- β-GaSe: DFT-LDA calculated widest band gap in the vicinity of the Fermi level 0.570 eV, calculated energy separation between the highest filled and lowest empty states 0.570 eV [experiment: band gap 1.94 eV (photoconductivity onset)]
- Ta2O5 (Cmmm), N substituting for O (site 3 of 3), 20% N: GGA-PBE calculated widest band gap in the vicinity of the Fermi level 0.638 eV, calculated energy separation between the highest filled and lowest empty states 0.125 eV [experiment: undoped Ta2O5 (phase not stated): band gap 4.0 eV (approximate)]
- YScO<sub>3</sub> (R3c, #161), neutral Y antisite on the Sc site (Y<sub>Sc</sub>), 30-atom host supercell: GGA-PBEsol calculated widest band gap in the vicinity of the Fermi level 4.522 eV, calculated energy separation between the highest filled and lowest empty states 4.522 eV [experiment: YScO3 (amorphous): band gap 6.0 eV (film)]
- Li2PdO2 (Immm), neutral O interstitial, 45-atom cell: HSE06@PBE calculated widest band gap in the vicinity of the Fermi level 1.963 eV, calculated energy separation between the highest filled and lowest empty states 1.963 eV
- Na<sub>3</sub>AlP<sub>2</sub> (C2/c, #15): HSE calculated widest band gap in the vicinity of the Fermi level 2.234 eV, calculated energy separation between the highest filled and lowest empty states 2.234 eV
- GeSiO<sub>4</sub> (P-42<sub>1</sub>m, #113), neutral O monovacancy (V<sub>O</sub>) (next to 1 Ge and 2 Si), 24-atom host supercell: mBJ calculated widest band gap in the vicinity of the Fermi level 3.616 eV, calculated energy separation between the highest filled and lowest empty states 3.616 eV
- SnSi<sub>7</sub> (P-43m, #215), neutral Si antisite on the Sn site (Si<sub>Sn</sub>), 64-atom host supercell: HSE06@PBE calculated widest band gap in the vicinity of the Fermi level 0.875 eV, calculated energy separation between the highest filled and lowest empty states 0.875 eV
- W<sub>2</sub>SSe<sub>3</sub> (Pmn2<sub>1</sub>, #31): PBE+D3(BJ) calculated widest band gap in the vicinity of the Fermi level 0.874 eV, calculated energy separation between the highest filled and lowest empty states 0.874 eV
- Ga<sub>5</sub>AlN<sub>6</sub> (R3, #146), substitutional As impurity at the N site (As<sub>N</sub>) (site 2 of 4), 1 out of 24: GGA-PBEsol calculated widest band gap in the vicinity of the Fermi level 1.731 eV, calculated energy separation between the highest filled and lowest empty states 1.731 eV
- Ta<sub>3</sub>NbO<sub>10</sub> (Amm2, #38): GGA-PBEsol calculated widest band gap in the vicinity of the Fermi level 2.728 eV, calculated energy separation between the highest filled and lowest empty states 2.728 eV
- Cd<sub>2</sub>SSe (P3m1, #156), neutral Cd monovacancy (V<sub>Cd</sub>) (next to 3 S and 1 Se), 32-atom host supercell: DFT-LDA calculated widest band gap in the vicinity of the Fermi level 0.696 eV, calculated energy separation between the highest filled and lowest empty states 0.000 eV
- HfZrGe<sub>2</sub>O<sub>8</sub> (I-4, #82), neutral Ge monovacancy (V<sub>Ge</sub>) (site 1 of 2), 24-atom host supercell: DFT-LDA calculated widest band gap in the vicinity of the Fermi level 3.238 eV, calculated energy separation between the highest filled and lowest empty states 0.078 eV
- tetragonal PbTiO<sub>3</sub>, substitutional Ag impurity at the Pb site (Ag<sub>Pb</sub>), with 25% silver: HSE calculated widest band gap in the vicinity of the Fermi level 3.041 eV, calculated energy separation between the highest filled and lowest empty states 0.000 eV
- RbMg<sub>2</sub>AsSe (I-4m2, #119), -1% biaxial strain in the (001) plane, indexed on the ordered cell: HSE calculated widest band gap in the vicinity of the Fermi level 1.410 eV, calculated energy separation between the highest filled and lowest empty states 1.410 eV
- SnSi<sub>4</sub>C<sub>5</sub> (P3m1, #156), substitutional N impurity at the C site (N<sub>C</sub>) (site 3 of 5), 1 out of 15: GGA-PBE calculated widest band gap in the vicinity of the Fermi level 0.504 eV, calculated energy separation between the highest filled and lowest empty states 0.000 eV
- BiSb<sub>3</sub>SeTe<sub>5</sub>, two-dimensional (2D) nanosheet: r2SCAN+D4 calculated widest band gap in the vicinity of the Fermi level 0.845 eV, calculated energy separation between the highest filled and lowest empty states 0.845 eV